HSE06 hybrid DFT predicts that the (0001) surface of hexagonal Ir<sub>3</sub>V [P6<sub>3</sub>/mmc, No. 194] (film thickness 8.6 Å) has an electronic DOS in a window of about ±0.2 eV centered on the Fermi energy of 0.447 states/eV per atom.
mBEEF gives the (110) surface of tetragonal AtPZn<sub>2</sub> [I-42d, No. 122] (film thickness 8.5 Å) a calculated E<sub>g</sub> of 2.41 eV.
r2SCAN meta-GGA gives monoclinic Co<sub>7</sub>V<sub>3</sub> [C2/m, No. 12] an electronic DOS in a window of about ±0.2 eV centered on the Fermi energy of 0.850 states/eV per atom.
PET-OMAD-S (machine-learned potential) gives the H<sub>i</sub> (q = 0) defect in hexagonal Ga<sub>3</sub>PdSc<sub>2</sub> [P6<sub>3</sub>/mmc, No. 194] (36-atom supercell, referenced to the pure elements) an energy of formation of 0.21 eV.
r2SCAN meta-GGA gives tetragonal Pd<sub>4</sub>Zn<sub>5</sub>Zr [P4/mmm, No. 123] an electronic DOS in a window of about ±0.2 eV centered on the Fermi energy of 0.384 states/eV per atom.
vdW-DF3-opt2 predicts that the (010) surface of monoclinic Cu<sub>2</sub>S<sub>4</sub>Tl<sub>2</sub>Zr [C2/m, No. 12] (film thickness 7.4 Å) has an electron affinity of 3.82 eV.
r2SCAN meta-GGA gives the V<sub>Si</sub> (q = 0) defect in hexagonal Lu<sub>5</sub>Si<sub>3</sub> [P6<sub>3</sub>/mcm, No. 193] (periodic cell with 32 atoms) a mean radial displacement of the defect's first coordination shell (positive outward) of 0.022 Å and a maximum host-atom displacement Δr<sub>max</sub> of 0.134 Å.
HISS gives the (11-20) surface of trigonal S<sub>2</sub>TeZn<sub>3</sub> [P3m1, No. 156] (film thickness 4.0 Å) a calculated lowest direct band-gap energy E<sub>dir</sub> of 4.105 eV.
r2SCAN meta-GGA predicts that the V<sub>Sb</sub> (q = 0) defect (site 3 of 3) in monoclinic AsIn<sub>6</sub>P<sub>2</sub>Sb<sub>3</sub> [Pm, No. 6] (periodic cell with 24 atoms) has a calculated energy gap between occupied and unoccupied states of 0.000 eV.
r2SCAN meta-GGA gives the Au<sub>Pd</sub> defect in cubic Fe<sub>12</sub>Pd<sub>3</sub>Pt [Im-3m, No. 229] (substitution level 1/6) an electronic DOS in a window of about ±0.4 eV centered on the Fermi energy of 0.860 states/eV per atom, a near-E<sub>F</sub> spin polarization of -71.24 %, a total spin magnetic moment of the cell of 71.95 μ_B and a largest on-site spin moment of 2.964 μ_B.
As measured, bulk GeO2 (rutile, P42/mnm) has a band gap of 4.68 eV. HSE06 hybrid DFT predicts that the (001) surface of monoclinic GeO2 [P21/c] (7.0 Å film) has a calculated E<sub>g</sub> of 4.12 eV.
r2SCAN+D3(BJ) gives Te substituting for Bi (5-fold site) in BiAt [C2/m] (1 in 12) (remark: doubtful) a substitution energy of 1.16 eV.
DFT-LDA gives the V<sub>Al</sub> (q = 0) defect (site 1 of 5) in tetragonal Al<sub>7</sub>CuY<sub>2</sub> [P4mm, No. 99] (30-atom supercell, referenced to the pure elements) (remark: doubtful: it includes the strain energy of another functional's geometry) an energy of formation of 0.91 eV.
DD-PBE0 gives the P<sub>Al</sub> defect in tialite (dialuminium titanium pentaoxide) (substitution level 1/12) (remark: doubtful) a calculated largest energy gap near the Fermi level of 3.413 eV.
PET-OMat-S (machine-learned potential) predicts that monoclinic Cu<sub>2</sub>InSSe<sub>2</sub> [Cc, No. 9] has a V/N of 22.4 Å3/atom.
MS-B86bl predicts that the V<sub>H</sub> (q = 0) defect in a sheet of BrH<sub>3</sub>O (periodic cell with 35 atoms) has a total spin magnetic moment of the cell of 1 μ_B and a largest on-site spin moment of 0.461 μ_B.
MS1 predicts that rock-salt InAs [Fm-3m] has an electronic DOS in a window of about ±0.4 eV centered on the Fermi energy of 0.546 states/eV per atom.
OFR2 gives the Cu<sub>i</sub> (q = 0) defect in cubic UO<sub>2</sub> (uranium(IV) oxide) [Fm-3m, No. 225] (periodic cell with 24 atoms) (remark: doubtful) an electronic DOS in a window of about ±0.4 eV centered on the Fermi energy of 1.175 states/eV per atom and a near-E<sub>F</sub> spin polarization of 85.43 %.
r2SCAN meta-GGA predicts that H substituting for O (site 2 of 4) in CuSeO4 [P-1] (1 in 24) (remark: doubtful: a label or description may not fit the structure that was computed) has an average distance from the dopant site to its nearest neighbor of 1.505 Å.
DFT-LDA predicts that triclinic CdMg<sub>2</sub>Te<sub>6</sub>Zn<sub>3</sub> [P1, No. 1] has a calculated largest energy gap near the Fermi level of 1.188 eV and a calculated energy gap between occupied and unoccupied states of 1.188 eV.
optB88-vdW gives the (010) surface of orthorhombic Cd<sub>4</sub>Se<sub>2</sub>Te<sub>3</sub>Zn [Imm2, No. 44] (film thickness 8.8 Å) a calculated E<sub>g</sub> of 1.36 eV.
HISS gives a (100)-cut slab of GeNi<sub>3</sub> (thickness ≈ 9 Å) an electronic DOS in a window of about ±0.2 eV centered on the Fermi energy of 0.357 states/eV per atom.
When undoped PbO (α, P4/nmm) is measured, the band gap is 1.96 eV (direct). HSE06+D3(BJ) gives the Ag<sub>Pb</sub> defect in α-plumbous oxide [P4/nmm, No. 129] (12.5% Ag-doped) (remark: doubtful) a calculated largest energy gap near the Fermi level of 1.487 eV.
MS-B86bl gives Ca2Al2O5 [Ima2] a calculated largest energy gap near the Fermi level of 4.144 eV and a calculated energy gap between occupied and unoccupied states of 4.144 eV.
DFT (PBEsol) predicts that Mg substituting for Ga (site 2 of 2) in Ga3AlSb4 [I222] (1 in 9) has an electronic DOS in a window of about ±0.4 eV centered on the Fermi energy of 0.385 states/eV per atom.
When Rh2Sb (Pnma) is measured, a = 5.736, b = 4.181, c = 7.949 Å (diffraction, on the paper's own axes). r2SCAN meta-GGA predicts that orthorhombic Rh<sub>2</sub>Sb [Pnma, No. 62] has a lattice parameter along the a axis of 5.794 Å, a cell parameter along the b axis of 4.174 Å, a unit-cell edge length c of 7.973 Å, a density of 11.28 g cm⁻³, a mean distance to the closest neighbouring atom of 2.604 Å and a minimum atomic pair distance r<sub>min</sub> of 2.579 Å.
DFT (PBEsol) predicts that the (100) surface of CaScTaIr2 [I-4m2] (6.5 Å film) has a surface energy of 1.72 J m⁻².
r2SCAN meta-GGA predicts that the V<sub>S</sub> (q = 0) defect in triclinic In<sub>2</sub>SSe<sub>3</sub>Zn [P1, No. 1] (35-atom supercell, referenced to the pure elements) has an energy of formation of 2.29 eV.
PBEsol+DMFT predicts that Hf substituting for Mo in VMoO5 [P4/n] (1 in 4) has a largest screened d-shell local moment in the paramagnetic phase of 0.252 μ_B and a largest instantaneous d-electron local moment of 1.512 μ_B.
DFT (PBEsol) predicts that the V<sub>Al</sub> (q = 0) defect (4-fold site) in tetragonal Al<sub>6</sub>Au<sub>2</sub>Ba<sub>2</sub>Si<sub>3</sub> [I4mm, No. 107] (periodic cell with 26 atoms) has an electronic DOS in a window of about ±0.4 eV centered on the Fermi energy of 0.290 states/eV per atom.
r2SCAN+D3(BJ)-ATM gives the F<sub>i</sub> (q = 0) defect in monoclinic Bi<sub>2</sub>Sb<sub>2</sub>Se<sub>3</sub>Te<sub>3</sub> [C2/m, No. 12] (30-atom supercell, referenced to the pure elements) (remark: doubtful) an energy of formation of -2.06 eV.
r2SCAN meta-GGA gives the (311) surface of cubic GaMg<sub>3</sub> [Pm-3m, No. 221] (film thickness 11.7 Å) a workfunction of 3.68 eV.